Computed values

Compound & Symmetry & System & Functional & Volume per atom [Å³/atom] & lab value \\
\hline
SiO2 & Fd-3m & -2% biaxial strain in the (110) plane & non-SCC DFTB (tight binding) & 15.9 & unstrained SiO2 (Fd-3m): volume = 15.04 Å³/atom (diffraction) \\
2H-metallic silver & - & (10-10) plane strained biaxially by +2.4% & DFT (LDA) & 16.3 & unstrained Ag (P63/mmc): volume = 17.81 Å³/atom (diffraction) \\